First-principles data

With GGA-PBEsol, we obtain for GaInBi2O6 (#187) (under an applied pressure of 6 GPa) an average electron effective mass of 0.37 m_e.
With PBE+D3, we obtain for BiAg2AsO6 (#146) a calculated energy band gap of 0.00 eV.
Calculations on SnS2 (#227) (+1.6% uniaxial deformation along [111]) with GGA-PBE yield an orientationally averaged effective hole mass (harmonic average) of 0.822 m_e.
Calculations on PtAs2 (#139) with PBE+D3(BJ) yield a wavenumber of the lowest-lying optical phonon at the Brillouin zone centre (negative if imaginary) of 29.98 cm^-1.
With GGA-PBEsol, we obtain for brownmillerite In2Ba2O5 (-2.25% uniaxial deformation along [100]) an a of 16.24 angstrom, a lattice parameter b of 6.202 angstrom, a lattice parameter c of 6.001 angstrom, a crystal density of 6.423 g/cm^3, a mean nearest-neighbour distance of 2.209 angstrom and a smallest first-neighbour distance of oxygen of 2.030 angstrom. As measured, In2Ba2O5 (Ima2) has a = 16.754, b = 6.105, c = 5.973 Å (diffraction, on the paper's own axes).
With GGA-PBEsol, we obtain for BiCo3InS2 (#166) (+3% (0001) biaxial strain, out-of-plane dimension fixed) a N(E) within ~0.2 eV of EF of 0.509 states/eV per atom, a spin polarization ratio near the Fermi energy of 29.05 %, a largest single-site spin moment (m_max) of 0.314 μ_B, an elastic strain energy of 20.18 meV per atom and a mean in-plane normal stress in the tension-positive convention of 6.541 GPa.
With r2SCAN meta-GGA, we obtain for MnP-type NiSi (#62) (biaxial ε∥ = +3%, (001) plane) (remark: doubtful) an elastic strain energy of 21.19 meV per atom.
Calculations on ZnGeAs2 (P-4m2) with DFT-LDA yield an atomic volume of 21.7 Å³ per atom. As measured, ZnGeAs2 (I-42d) has a volume of 22.40 Å³/atom (diffraction).
With optB88-vdW, we obtain for TaPtSe4 (P2/m) (at 6 GPa) a N(E) within ~0.2 eV of EF of 0.578 states/eV per atom.
With revPBE, we obtain for β-PdCu (biaxial ε∥ = +2%, (001) plane) a calculated energy band gap of 0.00 eV. As measured, unstrained PdCu (Pm-3m) has a band gap of 0 eV (metallic, no gap).
Calculations on MoW7 (#115) with EAM (force field) yield an atomic volume of 16.6 Å³ per atom.
With WC, we obtain for Sn2GeSi (Pmm2) (+1% biaxial strain in the (001) plane, other dimensions held) a N(E) within ~0.2 eV of EF of 0.061 states/eV per atom.
Calculations on YNa2Te2F (#65) with SevenNet-0 (machine-learned potential) yield an E_f of -1.68 eV/atom.
With r2SCAN meta-GGA, we obtain for MoNbN2 (#164) (+3% uniaxial deformation along [0001]) a calculated energy band gap of 0.00 eV.
Calculations on Al3In5N8 (#12) (biaxial ε∥ = +0.5%, (010) plane) with GGA-PBEsol yield an average electron effective mass of 0.15 m_e.
With PBE+U, we obtain for Al9Ga6Gd5 (#166) an E_f of -0.45 eV/atom.
With GGA-PBEsol, we obtain for AlSc2YN4 (#10) a Voigt–Reuss–Hill shear modulus of 137.6 GPa, a VRH Young's modulus of 336.1 GPa, a VRH Poisson's ratio of 0.221, a longitudinal sound velocity vl (polycrystalline) of 8.981 km/s and a transverse acoustic velocity vT in polycrystalline form of 5.375 km/s.
Calculations on PdHf (#63) with r2SCAN meta-GGA yield an atomic volume of 18.4 Å³ per atom.
Calculations on AlPb (#166) with GGA-PBE (remark: doubtful: the k-mesh, or the interpolation on it, may be too coarse) yield a N(E) within ~0.2 eV of EF of 0.473 states/eV per atom and an average vF of 12.41 10⁵ m/s.
Calculations on cubic PbCsF3 with GGA-PBEsol yield an a of 4.804 angstrom, a crystal density of 5.949 g/cm^3, a mean nearest-neighbour distance of 2.601 angstrom, a smallest first-neighbour distance of fluorine of 2.402 angstrom and a longest center-to-vertex distance in the F coordination polyhedron of 2.402 angstrom. Measurements on it find a = 4.775 Å (diffraction) and a density of 6 g/cm³.
With HSE06@PBE, we obtain for a sheet of GeSb2Te4 (remark: doubtful: differences from other cells or methods may come from unequal k-meshes, smearings or other settings) an ionization potential of 5.14 eV.
Calculations on hcp Mg (#194) with GGA-PBEsol yield an atomic volume of 22.5 Å³ per atom. In experiments on Mg (P63/mmc), the volume is 23.79 Å³/atom (diffraction).
With GGA-PBEsol, we obtain for TiZr2HfO8 (#6) (+2.4% uniaxial deformation along [100]) a longest center-to-vertex distance in the Zr coordination polyhedron of 2.117 angstrom and a mean transverse strain ε_trans of -1.046 %.
Calculations on VAsF (Cmmm) with r²SCAN+D3(BJ) (remark: not the ground state) yield a magnetization M of 0.67 μ_B/atom.
Calculations on Ti3Sb (Pm-3n) with GGA-PBE yield an E_f of -0.38 eV/atom.
With PBEsol+U, we obtain for InCuS2 (#194) an atomic volume of 22.6 Å³ per atom. Experiment gives InCuS2 (I-42d) a volume of 21.20 Å³/atom (diffraction).
Calculations on Co7Hf4Ge6 (#229) with DFT-LDA yield a N(E) within ~0.4 eV of EF of 0.462 states/eV per atom.
With PET-OMAD-S (machine-learned potential), we obtain for NbAs (I41md) (on the lattice of NbP) a Voigt–Reuss–Hill shear modulus of 91.19 GPa, a VRH Young's modulus of 244.1 GPa, an elastic stiffness c11 of 365.7 GPa, an elastic stiffness c12 of 253.2 GPa, an elastic stiffness c13 of 199.6 GPa and an elastic stiffness c33 of 278.6 GPa.
Calculations on SnPbSSe (#6) (biaxial ε∥ = -2%, (001) plane) with DFT-LDA (remark: doubtful) yield an average electron effective mass of 0.23 m_e.
Calculations on B2NAs (#115) with r2SCAN meta-GGA yield a Voigt–Reuss–Hill shear modulus of 182.5 GPa, a VRH Young's modulus of 422.9 GPa, an elastic stiffness c11 of 460.3 GPa, an elastic stiffness c12 of 37.26 GPa and an elastic stiffness c13 of 101.6 GPa.
Calculations on Li3AgSe2 (#67) with PET-OMat-S (machine-learned potential) yield an E_f of -0.74 eV/atom.
Calculations on antifluorite Mg2Sn (Fm-3m) with AM05 yield a wavenumber of the lowest-lying optical phonon at the Brillouin zone centre (negative if imaginary) of 192.5 cm^-1.